First-principles data

Q: What does GGA-PBE give for TaW (Cmmm) (-3.6% biaxial strain in the (100) plane, other dimensions held)?
A: The calculated band gap is 0.0 eV.

Q: What does SCAN give for MnS (P63/mmc)?
A: The calculated band gap is 0.8 eV.

Q: What does GW (G0W0@PBE) give for WSO6 (P4mm)?
A: The calculated band gap is 2.5 eV.

Q: What does r²SCAN give for Na2BiNbO6 (R-3) (at 2 GPa)?
A: The calculated band gap is 1.7 eV.

Measurements on unstrained AlAs (zincblende, F-43m) find a band gap of 2.15 eV (298 K).
Task: estimate the GW (G0W0@PBE) result for wurtzite AlAs (+3% biaxial strain in the (0001) plane).
Answer: calculated band gap 1.8 eV

In experiments on unstrained AgAlTe2 (I-42d), the band gap is 2.27 eV.
Q: What does rev-vdW-DF2 give for AgAlTe2 (I-42d) (+3% uniaxial strain along [100])?
A: The calculated band gap is 1.2 eV.

Task: estimate the AM05 result for ordered Hf0.5Zr0.5O2 (P-4m2) (+2.25% shear strain between [110] and [001]).
Answer: calculated band gap 4.2 eV

In experiments on unstrained CaSe (Fm-3m), the band gap is 3.85 eV.
Task: estimate the r²SCAN result for rock-salt CaSe (Fm-3m) (+1.12% shear strain between [001] and [110]).
Answer: calculated band gap 2.5 eV

Experimentally, O2Ti (I41/amd) has a band gap of 3.3 eV (anatase, powder, UV-vis diffuse reflectance).
Q: What does GW (G0W0@PBE) give for anatase O2Ti?
A: The calculated band gap is 3.6 eV.

Q: What does GGA-PBEsol give for T′-CuLa2O4 (+1.2% uniaxial strain along [110])?
A: The calculated band gap is 0.0 eV.

Q: What does PBE0@PBE give for ordered Cd0.5Zn0.5SnO3 (R3) (-0.5% biaxial strain in the (0001) plane)?
A: The calculated band gap is 3.7 eV.

Q: What does GGA-PBE give for AsMo (Pnma) (on the lattice of FeAs)?
A: The calculated band gap is 0.0 eV.

Task: estimate the GGA-PBE result for Al4As3Sb (R3m) (-2% biaxial strain in the (0001) plane).
Answer: calculated band gap 0.5 eV

Q: What does r²SCAN give for BiN2Th2 (I4/mmm) (at 1 GPa)?
A: The calculated band gap is 0.0 eV.

In experiments on unstrained BeS (F-43m), the band gap is 5.5 eV.
Task: estimate the GW (G0W0@PBE) result for zinc-blende BeS (F-43m) (-0.75% uniaxial strain along [001]).
Answer: calculated band gap 4.5 eV

When unstrained BeTe (zincblende, F-43m) is measured, the band gap is 2.7 eV.
Task: estimate the HSEsol result for wurtzite BeTe (+0.75% biaxial strain in the (0001) plane).
Answer: calculated band gap 2.9 eV